DFT results

GeS<sub>2</sub> (space group P4<sub>1</sub>2<sub>1</sub>2) / HSE06 / volume 24 Å³ per atom [lab value: GeS2 (I-42d): volume = 22.88 Å³/atom (diffraction)]
CdSiCl<sub>6</sub> (space group R-3) / PET-MAD-S 1.6 (machine-learned potential) / volume 22 Å³ per atom
Ca<sub>2</sub>PdAu<sub>3</sub>Al<sub>2</sub> (space group P3m1) / r2SCAN / density 8.398 g/cm³ / mean distance to the nearest neighbour 2.741 Å / lattice constant a 4.424 Å / lattice constant c 9.701 Å / mean distance from the Al site to its 6 nearest neighbours 2.643 Å
HfTiNbSn (space group P4mm) / PBEsol / density of states within about 0.2 eV of the Fermi level 0.709 states/eV per atom / mean Fermi velocity 3.727 10⁵ m/s
CoPt<sub>2</sub>Ni<sub>9</sub> (space group P4/mmm), +1.6% [100] uniaxial strain / EAM (force field) / energy relative to the unstrained cell 1.077 meV/atom / uniaxial stress, positive in tension 1.951 GPa
Rh, biaxially strained by -2% in the (110) plane / PBEsol / volume 13 Å³ per atom [lab value: unstrained Rh (Fm-3m): volume = 13.75 Å³/atom (diffraction)]
FeGa<sub>12</sub> (space group Im-3), at the lattice parameters of FeAl<sub>12</sub> / r2SCAN / mean distance to the nearest neighbour 2.661 Å / mean distance from the Ga site to its 11 nearest neighbours 2.759 Å
Ba<sub>2</sub>IrAu (space group R3m) / PET-OMat-S (machine-learned potential) / volume 40 Å³ per atom